MnPd2Pb in Fm-3m, +2.4% biaxial strain in the (001) plane, other dimensions held; DFT (PBEsol) (remark: without LO-TO splitting); top zone-centre optical mode 144 cm^-1
Rb3NaLiI5 in Imm2; HISS; frequency of the highest optical mode at Γ in the computed cell 275.1 cm^-1; enthalpy of mixing ΔH<sub>mix</sub> from the Immm end members Rb<sub>3</sub>Li<sub>2</sub>I<sub>5</sub> and Rb<sub>3</sub>Na<sub>2</sub>I<sub>5</sub> 6.117 meV/atom
V<sub>2</sub>SrBa<sub>2</sub>O<sub>8</sub> in R-3m; OFR2; electron effective mass m* 1.96 m0
FeIrRhGe in F-43m; HISS (remark: doubtful: the cells may be in different spin or electronic states, so their differences needn't come from the stated change); lowest optical phonon frequency at Γ (imaginary shown as negative) -200.9 cm^-1
AgSb3S6 in P-1, on the lattice of AgBi3S6; hybrid DFT (HSE06); computed energy band gap 0.00 eV
CoNbO3 in R-3; DFT (PBEsol); lattice parameter a 5.218 Å; lattice parameter c 13.41 Å; D<sub>calc</sub> 6.295 g/cc; mean NN distance 1.980 Å
Ca<sub>3</sub>SiO<sub>5</sub> in P-43m; TM (remark: doubtful); harmonic mean of the directional hole effective masses 2.498 m0
BaSbO<sub>3</sub> in R-3; SevenNet-l3i5 (machine-learned potential) (remark: without LO-TO splitting); top zone-centre optical mode 548 cm^-1; vs measured: BaSbO3 (breathing-distorted cubic perovskite, Fm-3m): highest zone-centre phonon 672 cm⁻¹ (powder, Raman scattering)
theta-Al<sub>2</sub>O<sub>3</sub>, [100] axis strained uniaxially by +1.6%; PET-OMAD-S (machine-learned potential); average κ<sub>L</sub> at room temperature 34.44 W m-1 K-1; directionally averaged lattice thermal conductivity at room temperature without isotope scattering 34.50 W m-1 K-1; vs measured: unstrained Al2O3 (phase not stated): thermal conductivity 0.29 W/(cm K) (ceramic, 99 wt% Al2O3)
WLuF<sub>6</sub> in Fm-3m; DFT (PBEsol); Hill-averaged Poisson ratio 0.381
Cu2MgSiSe2Te2 in Fmm2; revTPSS (remark: doubtful: it includes the strain energy of another functional's geometry); E<sub>f</sub> -0.33 eV atom⁻¹
WCaO<sub>4</sub> in P2/c; DFT (PBEsol) (remark: without LO-TO splitting); top zone-centre optical mode 891 cm^-1; vs measured: WCaO4 (I41/a): highest zone-centre phonon 911 cm⁻¹ (room-temperature Raman scattering)
ScInCu<sub>2</sub>O<sub>4</sub> in C2/m; DFT (PBEsol); volume per atom 13.2 Å³/atom
Ag<sub>2</sub>GeSn in P4/mmm; MACE-MPA-0 (machine-learned potential); lowest optical phonon frequency at Γ (imaginary shown as negative) 45.01 cm^-1
ZnYBa in P4/mmm; PET-MAD-S 1.6 (machine-learned potential); lowest optical phonon frequency at Γ (imaginary shown as negative) 37.58 cm^-1
CdMgTe<sub>2</sub> in P-4m2, pressure: 0.5 GPa; M05; computed direct gap E<sub>g</sub>,dir 3.424 eV
MgCaPH in P4/nmm; hybrid DFT (HSE06); volume per atom 17.5 Å³/atom
SrIr2In2 in I4/mmm; DFT-LDA; near-Fermi-level density of states (DOS, window half-width ≈ 0.2 eV) 0.451 states/eV per atom
NiIrMnV in Pmmm; DFT (PBEsol) (remark: doubtful); near-Fermi-level density of states (DOS, window half-width ≈ 0.2 eV) 0.773 states/eV per atom; average electron speed at the Fermi level 3.338 10⁵ m/s; electron spin polarization in an energy window around E<sub>F</sub> 2.20 %; Hill-averaged shear modulus G<sub>H</sub> 148.3 GPa; polycrystalline Young's modulus (Hill) 369.4 GPa; maximum local spin moment 1.888 μB
NbCu<sub>2</sub>TlS<sub>4</sub> in Ama2; SevenNet-0 (machine-learned potential); frequency of the highest optical mode at Γ in the computed cell 413.8 cm^-1
ZnNiPdCa<sub>2</sub> in Imm2, pressure: 10 GPa; DFT (r2SCAN); lowest optical phonon frequency at Γ (imaginary shown as negative) 111.3 cm^-1
Hf<sub>3</sub>CuN<sub>4</sub> in Pm-3m; DFT-LDA; E<sub>f</sub> -1.66 eV atom⁻¹
Tl<sub>2</sub>CaI<sub>4</sub> in C2/m; Hartree-Fock (remark: doubtful: the cell's symmetry or starting geometry may have kept it from a lower structure); computed energy band gap 8.25 eV
Cu<sub>6</sub>S<sub>2</sub>Se in I4/mmm; DFT (PBEsol); E<sub>f</sub> -0.05 eV atom⁻¹